DFT results

Q: What does HSE06 give for ordered Mg0.2Hg0.6Zn0.2Te (#8)?
A: The calculated largest gap near EF is 0.580 eV and the calculated energy separation between the highest filled and lowest empty states is 0.580 eV.

Q: What does r2SCAN give for the nickel gallium oxide Ni2GaO4 (#141)?
A: The electronic density of states near the Fermi level (within about 0.4 eV) is 0.401 states/eV per atom, the spin polarization P close to the Fermi level is 95.51 % and the maximum local spin moment is 1.353 Bohr magnetons.

Task: estimate the HSE06 result for intermetallic La3Zn2Ga(1 0 0) (#65) (10.5 Å film).
Answer: calculated Eg 0.00 eV

Task: estimate the LDA result for neutral As on the In site (AsIn) (site 2 of 6) in ordered In1.5Al0.5NAs (#6) (32-atom cell, from the pure elements) (remark: doubtful: it includes the strain energy of another functional's geometry).
Answer: E_form 0.88 eV

Task: estimate the r2SCAN+rVV10 result for intermetallic FeCoPtNi (#47).
Answer: electronic density of states near the Fermi level (within about 0.4 eV) 0.550 states/eV per atom, spin polarization P close to the Fermi level -46.65 % and maximum local spin moment 3.130 Bohr magnetons

Task: estimate the PBEsol result for Sb incorporated on the As sublattice (SbAs) (site 3 of 3) in Ga7P2As5 (#119) (1 in 10).
Answer: substitution energy 0.65 eV

Task: estimate the HSE06 result for the hafnium niobium nitride Hf5NbN6 (#155).
Answer: bulk modulus K 289 GPa

Q: What does r2SCAN+rVV10 give for intermetallic Ca4PdAg(1 0 1) (#124) (9.5 Å film)?
A: The work function Φ is 2.92 eV.

Task: estimate the r2SCAN+rVV10 result for the (101) surface of IrNiSn4 (P4/mmm) (14.5 Å film).
Answer: work function Φ 4.43 eV

Task: estimate the HSE06 result for a (1 0 0)-oriented surface of yttrium palladium germanide YPd2Ge2 (#139) (8.4 Å film).
Answer: work function Φ 4.29 eV

Q: What does MACE-MPA-0 (machine-learned potential) give for BiSb6As (#160)?
A: The enthalpy of formation is 0.01 eV atom⁻¹.

Q: What does PBEsol give for MnAl (P4/mmm)?
A: The cell length a is 2.730 Å and the cell parameter along the c axis is 3.418 Å.
Measurements on MnAl (P4/mmm) find a = 2.773, c = 3.608 Å (powder, synchrotron X-ray diffraction).

Q: What does Stillinger-Weber (force field) give for a (10-10)-oriented surface of cadmium zinc selenide Cd5ZnSe6 (#157) (6.4 Å film)?
A: The surface energy σ is 0.79 J/m2.

Task: estimate the r2SCAN result for Zr incorporated on the Sc sublattice (ZrSc) in NaScP2S6 (#43) (1 in 4).
Answer: substitution energy 1.62 eV

Task: estimate the PBEsol result for V2CGe MAX phase(11-20) (5.9 Å film).
Answer: work function Φ 4.15 eV

Q: What does r2SCAN+D3(BJ)+SOC give for the (010) surface of Hf2N (Pnnm) (13.6 Å film) (remark: doubtful: it includes the strain energy of another functional's geometry)?
A: The surface energy σ is 3.03 J/m2.